Calculated properties

DFT-PBEsol run on monoclinic IrCuAl₅ (Cm) finished: formation energy = -0.32 eV/atom
DFT (r2SCAN) run on orthorhombic Ta₂SiGe (Pmmm) finished: lowest optical phonon at the zone centre (negative if imaginary) = -95.03 cm⁻¹
DFT-PBE run on TiWIr3Ni3 (Pmm2) finished: density of states within about 0.2 eV of the Fermi level = 0.576 states/eV per atom
DFT-PBEsol run on trigonal Nb₃VSe₄Te₄ (P3m1) finished: largest spin moment on one atom = 0.751 μB
r²SCANh run on trigonal GdAlO₃ (P3m1) finished: largest spin moment on one atom = 6.774 μB [experiment: GdAlO3 (Pnma): ordered moment = 6.1 μB (for Gd, below 0.83 of the Néel temperature, neutron diffraction)]
PET-OMAD-S (machine-learned potential) run on zircon-type LuVO₄ (I4₁/amd) (remark: without LO-TO splitting) finished: highest zone-center phonon = 853 cm-1 [experiment: highest zone-centre phonon = 900 cm⁻¹ (single crystal, polarized micro-Raman spectroscopy)]
DFT-PBE run on rock-salt TlBr (Fm-3m) finished: volume = 38.8 Å³/atom [experiment: TlBr (Pm-3m): volume = 31.52 Å³/atom (diffraction)]
DFT-PBE run on Ta3NbO10 (Pmm2) finished: longest distance from Ta to its first shell of neighbours = 2.392 Å
HSE06@PBE run on tetragonal CaPbF₄ (P4/nmm) finished: calculated band gap = 5.35 eV
GFN1-xTB (tight binding) run on CuAu-ordered Ga₂PAs (P-4m2), uniaxially strained by -0.5% along [001] finished: energy relative to the unstrained cell = 0.117 meV/atom, uniaxial stress, positive in tension = -0.312 GPa
PET-OMat-S (machine-learned potential) run on Ru5CoSi2Ge (Amm2) finished: volume = 13.4 Å³/atom
DFT-PBE run on tetragonal TiNiSi₂ (P4/mmm) finished: lowest optical phonon at the zone centre (negative if imaginary) = 46.85 cm⁻¹
PET-OMat-S (machine-learned potential) run on beta-Si₃N₄ (P6₃/m), uniaxially strained by -0.75% along [0001] finished: volume = 10.6 Å³/atom [experiment: unstrained Si3N4 (P63/m): volume = 10.39 Å³/atom (150 K, diffraction)]
PBE+D3(BJ) run on rhombohedral Ga₅P₂As₃ (R3m), +2.25% strain along [11-20], no Poisson relaxation finished: calculated smallest direct gap = 0.639 eV [experiment: unstrained GaAs0.6P0.4 (alloy, F-43m): band gap = 1.91 eV (300 K)]
DFT-PBE run on FeB (Cmcm) finished: density = 6.905 g/cm³, mean distance to the nearest neighbour = 1.970 Å, lattice constant a = 2.896 Å, lattice constant b = 7.523 Å, lattice constant c = 2.943 Å, mean distance from the Fe site to its 7 nearest neighbours = 2.147 Å [experiment: a = 2.951, b = 7.564, c = 2.953 Å (powder, X-ray diffraction, on the paper's own axes); FeB (Pnma): density = 6.75 g/cm³]
DFT-PBEsol run on In2Al4As4BiP (P3m1) finished: volume = 25.3 Å³/atom